Simulation summary

Cs4Au6S5 [P31m, no. 157], ε_[0001] = +1.5%, uniaxial by PBEsol → a 10.19 Å, lattice parameter c 5.404 Å, mass per unit volume 6.402 g/cm^3, average nearest-neighbor distance 2.621 Å, distance from sulfur to the closest atom in its first coordination shell 2.299 Å, distance from sulfur to the furthest atom in its first coordination sphere 2.305 Å [experimental value: unstrained Cs4Au6S5 (P31m): a = 10.243 Å (single crystal, single-crystal X-ray diffraction)]
CuZnCl4 [P-4m2] by PBE+D3(BJ) → a 3.639 Å, lattice parameter c 10.56 Å, mass per unit volume 3.215 g/cm^3, average nearest-neighbor distance 2.267 Å
PtPdF8 [C2, no. 5] by PBE → a 9.495 Å, unit cell dimension b 6.083 Å, lattice parameter c 6.704 Å, mass per unit volume 5.479 g/cm^3, average nearest-neighbor distance 1.926 Å, ∠(a, c) of the conventional cell 134.8 °
Fe2Co7Ni [P3m1, no. 156] by PBE → a 2.491 Å, lattice parameter c 20.49 Å, mass per unit volume 8.787 g/cm^3, average nearest-neighbor distance 2.468 Å, distance from nickel to the closest atom in its first coordination shell 2.491 Å, distance from nickel to the furthest atom in its first coordination sphere 2.493 Å
WMoO6 [Pm] by rVV10 → a 3.876 Å, unit cell dimension b 3.763 Å, lattice parameter c 7.250 Å, mass per unit volume 6.072 g/cm^3, average nearest-neighbor distance 1.799 Å, ∠(a, c) of the conventional cell 103.6 °
Ba2Sc2NiO6 [I4mm, no. 107] by PBE+U → a 4.028 Å, lattice parameter c 21.35 Å
GaSn11 [Cm, no. 8], (001) biaxial strain, ε = -2.4% by PBEsol → a 17.75 Å, unit cell dimension b 5.471 Å, lattice parameter c 6.385 Å, mass per unit volume 7.461 g/cm^3, average nearest-neighbor distance 2.917 Å, distance from gallium to the closest atom in its first coordination shell 2.777 Å
NbHfS4 [P2/m, no. 10], pressure: 1 GPa by PBE+D3(BJ) → a 5.649 Å, unit cell dimension b 3.426 Å, lattice parameter c 5.969 Å, mass per unit volume 5.745 g/cm^3, average nearest-neighbor distance 2.479 Å, average distance from the Hf site to its 6 nearest neighbors 2.515 Å
Sr3CoTaO7 [Aea2, no. 41] by PBE+U → a 5.588 Å, unit cell dimension b 5.588 Å, lattice parameter c 21.59 Å
EuSmAl2 [Pbcm, no. 57] by PBE+U → a 6.118 Å, unit cell dimension b 11.87 Å, lattice parameter c 5.759 Å
RbCuAl2O4 [P-6m2, no. 187], pressure: 9 GPa by PBEsol → a 2.868 Å, lattice parameter c 12.31 Å, mass per unit volume 5.057 g/cm^3, average nearest-neighbor distance 1.941 Å, average distance from the Rb site to its 2 nearest neighbors 2.417 Å
PbSnH8 [Amm2, no. 38] by rev-vdW-DF2 → a 4.795 Å, unit cell dimension b 3.929 Å, lattice parameter c 12.77 Å, mass per unit volume 4.611 g/cm^3, average nearest-neighbor distance 1.165 Å
MoWTe4, isolated sheet by LDA → a 3.475 Å, unit cell dimension b 6.020 Å, average nearest-neighbor distance 2.696 Å, separation of the outermost nuclei along the surface normal 3.607 Å, distance from tungsten to the closest atom in its first coordination shell 2.699 Å, distance from tungsten to the furthest atom in its first coordination sphere 2.701 Å
YCr4B4 [Ccce, no. 68] by PBE → a 7.232 Å, unit cell dimension b 7.256 Å, lattice parameter c 7.393 Å
TiGeO4 [Cmmm, no. 65], pressure: 2.5 GPa by PBEsol → a 6.375 Å, unit cell dimension b 6.401 Å, lattice parameter c 2.888 Å, mass per unit volume 5.199 g/cm^3, average nearest-neighbor distance 1.906 Å, distance from oxygen to the closest atom in its first coordination shell 1.893 Å
Sr6Pr2Fe4O15 [C2, no. 5] by PBE+U → a 18.61 Å, unit cell dimension b 5.995 Å, lattice parameter c 7.965 Å, ∠(a, c) of the conventional cell 90.20 °